First-principles data

MS2 run on B11 ZrAg finished: cell length a = 3.463 Å, lattice constant c = 6.568 Å; vs measured: a = 3.471, c = 6.603 Å (B11)
PBE+D3 run on orthorhombic BaAg2SnS4 (I222, no. 23) finished: heat of formation = -0.8 eV/atom
r2SCAN0 run on InVO4 (Cmcm) finished: heat of formation = -2.3 eV/atom
r2SCAN+D3 run on pyrochlore AgSbO3 finished: calculated E_g^dir = 1.00 eV; vs measured: band gap = 2.3 eV (powder, spectroscopic ellipsometry)